First-principles data

Cu2ZnGeS2Se2 (space group C2, no. 5) by HSE12 -> computed energy band gap 1.7 eV; vs experimental value: Cu2ZnGeS2Se2 (alloy, I-4): band gap 1.69 eV (film, external quantum efficiency edge)
ScBN2 (space group C2/m, no. 12) by r²SCAN (remark: doubtful: the gap is so narrow that the bands may be crossed or inverted) -> computed energy band gap 0.1 eV
Ca2GeP2 (space group Cmc2_1, no. 36) by HSE -> computed energy band gap 0.7 eV
HfZr3P4 (space group P-3m1) by vdW-DF-cx -> computed energy band gap 0.0 eV
SiGe5O12 (space group Cm, no. 8), at 3 GPa by GW (G₀W₀@HSE06) -> computed energy band gap 7.2 eV
C2H8FN4O4P (space group Cc, no. 9), at 1.5 GPa by rVV10 (remark: doubtful: the cell isn't fully relaxed) -> computed energy band gap 4.8 eV
Cu-Sn compound Cu7Sn3 (space group C2/m, no. 12), +1.5% uniaxial strain along [001] by r²SCAN -> computed energy band gap 0.0 eV
NaAuSe (space group Cmcm) by HSE -> computed energy band gap 2.7 eV